Be2CdSe3 (space group #36); r²SCAN+rVV10; mean atomic volume: 20.2 Å3/atom
Hg2GeSe4 (space group #82); r²SCAN; mean atomic volume: 27.2 Å3/atom; vs experimental value: volume = 25.87 Å³/atom (150 K, diffraction)
CdMg2Se3 (space group #9); HSE06; mean atomic volume: 27.2 Å3/atom
CoBa2Si2O7 (space group #113); r²SCAN+U; mean atomic volume: 15.3 Å3/atom; vs experimental value: volume = 14.85 Å³/atom (293 K, diffraction)
β-gallium(III) selenide; r²SCAN+rVV10; mean atomic volume: 24.6 Å3/atom; vs experimental value: volume = 24.56 Å³/atom (diffraction)
Cd2BaO3 (space group #71); HSE06; mean atomic volume: 16.0 Å3/atom
RbAu3In4 (space group P4/mmm); r²SCAN; mean atomic volume: 25.6 Å3/atom
Hf3Pd4 (space group R-3); r²SCAN; mean atomic volume: 17.6 Å3/atom
Nd5AsS5 (space group #12); r²SCAN; mean atomic volume: 26.7 Å3/atom
TlPb (space group R-3m); r²SCAN; mean atomic volume: 30.6 Å3/atom
NiMn3P2 (space group #26); r²SCAN; mean atomic volume: 12.7 Å3/atom
GaCd2CuTe4 (space group #121); r²SCAN+rVV10; mean atomic volume: 30.6 Å3/atom
RbSbBrF3 (space group P-1); HSE06+D3; mean atomic volume: 21.7 Å3/atom; vs experimental value: volume = 22.29 Å³/atom (diffraction)
Ga2Pt5Fe (space group #65); r²SCAN; mean atomic volume: 14.7 Å3/atom
BaAlO4B (space group #66); r²SCAN; mean atomic volume: 15.8 Å3/atom
AlCa3N3 (space group #14); r²SCAN; mean atomic volume: 14.5 Å3/atom